Computed values

According to r2SCANh, La<sub>2</sub>Mo<sub>3</sub>O<sub>12</sub> (lanthanum(III) molybdate) (C2/c, monoclinic) has a volume of 15.1 Å^3/atom. When it is measured, the volume is 15.21 Å³/atom (diffraction).
At the r2SCAN meta-GGA level, Li47TcO24 (Pm) shows a net magnetic moment μ of 0.00 μ_B/atom.
At the r2SCAN meta-GGA level, the zirconium tungsten nitride Zr<sub>7</sub>WN<sub>8</sub> (Fm-3m, cubic) shows a volume of 11.8 Å^3/atom.
According to vdW-DF3-opt2, B2S3 (P-6c2) has a volume of 18.3 Å^3/atom. Experiment gives B2S3 (P21/c) a volume of 20.04 Å³/atom (diffraction).
At the r2SCAN meta-GGA level, a (100) slab of LiTaTeO<sub>6</sub> (P4<sub>2</sub>nm, tetragonal) shows a γ<sub>surf</sub> of 1.16 J m-2.
At the BEEF-vdW, on RPBE's structures level, a (001) slab of intermetallic HfOs<sub>2</sub>Al<sub>2</sub> (I4/mmm, tetragonal) (slab: large) shows a ΔE<sub>ads</sub> of H* (DFT, BEEF-vdW) of -0.36 eV.
At the r2SCAN meta-GGA level, InGaO3 (R3m) shows a volume of 11.5 Å^3/atom. In experiments on InGaO3 (P63/mmc), the volume is 11.42 Å³/atom (diffraction).
At the r2SCAN+rVV10 level, the lithium holmium yttrium telluride Li<sub>2</sub>HoYTe<sub>4</sub> (P-3m1, trigonal) (remark: 4f moments left out) shows a net magnetic moment μ of 0.00 μ_B/atom.
According to r2SCAN meta-GGA, the strontium yttrium scandium oxide Sr<sub>3</sub>YScO<sub>6</sub> (R-3c, rhombohedral) has a formation enthalpy of -3.37 eV per atom.
According to r2SCAN+rVV10, SrLa3Si4 (Imm2) has a net magnetic moment μ of 0.00 μ_B/atom.
At the HSEsol level, AgAu<sub>2</sub>Sc<sub>2</sub>InO<sub>6</sub> (C2/m, monoclinic) shows a calculated smallest direct band-gap energy E<sub>g</sub>,dir of 3.30 eV, a ρ of 8.07 g cm⁻³ and a ΔE vs. competing phases of 23 meV/atom.
At the r2SCAN meta-GGA level, a (111) slab of CsCl-type PdIn shows a workfunction of 4.43 eV.